DFT results

r2SCAN+rVV10 run on HgGeSe (P3m1) finished: m_e* in the ab plane = 0.20 m_e, m_e*[001] = 0.28 m_e
HSE run on Cu1 I1 P4 Se3 (No. 64) finished: theoretical band gap = 1.83 eV
r²SCAN run on Al2 Si2 Sr1 (No. 194) finished: G-modulus = 38.9 GPa, elastic modulus = 96.9 GPa, Poisson's coefficient ν = 0.24, D_calc = 2.90 g/cc, bulk modulus B = 62.7 GPa, universal elastic anisotropy (A_U) = 0.23; vs lab value: Al2 Si2 Sr1 (alpha, trigonal CaAl2Si2-type, P-3m1): bulk modulus 64 GPa (powder, 300 K, high-pressure synchrotron XRPD)
r2SCAN+rVV10 shifted to the HSE06 gap run on Sr(H2PO2)2 (strontium hypophosphite) (No. 15) finished: RI (long-wavelength limit) = 1.63, clamped-ion dielectric permittivity ε(∞) = 2.67, refractive index n (λ = 589 nm) = 1.65, double refraction at long wavelengths = 0.007, optical birefringence at 589 nm = 0.007, Abbe's number = 58
r²SCAN run on Cu1 Sb1 Zn1 (No. 216) finished: average QTAIM atomic volume of Cu = 14.2 Å^3, average QTAIM atomic volume of Zn = 14.9 Å^3, average QTAIM atomic volume of Sb = 26.3 Å^3
r2SCAN+U run on Ca1 Cl6 In1 Np1 (No. 163) finished: E_VBM − E_VBM(opposite spin) = 0.62 eV, opposite-spin conduction band edge above the CBM = 0.79 eV
r2SCAN+rVV10 run on C8H14F2O5 (No. 2) finished: volume = 8.3 A^3/atom
r²SCAN run on Ba2 Sr1 Zn3 (No. 123) finished: compression modulus = 25 GPa
r²SCAN run on Ca2RhGa7 (P-4m2) finished: intensity reflection coefficient at 450 nm = 61 %, intensity reflection coefficient at 550 nm = 58 %, intensity reflection coefficient at 633 nm = 61 %, intensity reflection coefficient at 650 nm = 60 %
r2SCAN+rVV10 shifted to the HSE06 gap run on KDySiSe4 (P21) finished: refractive index at 589 nm nearly normal to the ab plane = 2.37, refractive index at 589 nm for light polarized along b = 2.45, real part of the refractive index at 589 nm with the electric field 4° off the a axis = 2.51
r²SCAN run on Co5 La2 Zn12 (No. 166) finished: volume = 15.3 A^3/atom
r2SCAN+U shifted to the HSE06 gap run on NaFeMo2O8 (sodium iron double molybdate) (No. 15) finished: direct absorption edge (α = 1 μm⁻¹) = 3.82 eV, theoretical absorption edge offset above E_g = 0.05 eV, direct absorption edge (α = 10 μm⁻¹) = 4.38 eV, direct absorption coefficient at 589 nm = 0.00 per μm, ideal PCE at 0.5 μm absorber thickness (direct transitions only) = 0.2 %
r²SCAN run on Cs2AlTe3O12 (R-3m) finished: electron occupation of the 5p subshell per tellurium atom = 1.3, normalized first moment of the occupied Te 5p projected density of states about E_F = -5.79 eV, electron occupation of the 2p subshell per oxygen atom = 5.0, normalized first moment of the occupied O 2p projected density of states about E_F = -2.46 eV
r²SCAN run on Co3 Ir1 (No. 187) finished: saturation magnetisation μ_0M_s = 1.49 T, spin polarization at the Fermi level = -45 %
r²SCAN run on Fr1 H4 Rh1 (No. 15) finished: theoretical E_g (direct) = 1.23 eV, theoretical band gap with SOC = 1.21 eV, theoretical E_g^dir (with SOC) = 1.22 eV
r²SCAN run on Ba1 Rh2 Si2 (No. 14) finished: volume = 20.4 A^3/atom
r²SCAN run on Cr3 Nb4 Ru1 (No. 47), Ru-99 Moessbauer spectrometry finished: ruthenium isomer shift referenced to metallic ruthenium = 0.14 mm/s, eQV_zz(Ru) = 0.35 mm/s, electric field gradient (EFG) V_zz at ruthenium nuclei = 4.57 ×10²¹ V/m², asymmetry parameter η of the Ru EFG tensor = 0.05
HSE run on Ga1 Mn2 Se8 V2 (No. 44) finished: theoretical energy gap for one spin direction = 1.03 eV
r²SCAN run on UIr2 (Fd-3m) finished: N(E_F) with SOC = 1.33 per eV per atom
r²SCAN run on F6 La1 Rh1 (No. 225) finished: electron occupation of the 5d subshell per lanthanum atom = 0.9, occupied La 5d band center relative to the valence band maximum = -4.67 eV, electron occupation of the 4f subshell per lanthanum atom = 0.2, occupied La 4f band center relative to the valence band maximum = -4.06 eV, electron occupation of the 4d subshell per rhodium atom = 7.0, occupied Rh 4d band center relative to the valence band maximum = -1.73 eV
r2SCAN+rVV10 run on Ag2 Cu1 Se4 Te1 (No. 82) finished: electric field gradient (EFG) V_zz at copper nuclei = -2.12 ×10²¹ V/m², asymmetry parameter η of the Cu EFG tensor = 0.00, magnitude of C_Q(Cu) = 11.3 MHz, highest Cu NQR frequency = 5.65 MHz, electric field gradient (EFG) V_zz at tellurium nuclei = 2.59 ×10²¹ V/m², asymmetry parameter η of the Te EFG tensor = 0.00
r²SCAN run on Ta3Al (Pm-3n) finished: G-modulus = 38.1 GPa, elastic modulus = 107 GPa, Poisson's coefficient ν = 0.40, D_calc = 13.6 g/cc, bulk modulus B = 186 GPa, universal elastic anisotropy (A_U) = 5.9
r2SCAN+U run on Fe1 O6 Sc1 Te1 (No. 102) finished: electric field gradient (EFG) V_zz at tellurium nuclei = 3.22 ×10²¹ V/m², asymmetry parameter η of the Te EFG tensor = 0.95
r²SCAN run on As3 Ca2 (No. 13) finished: C46 = 2.1 GPa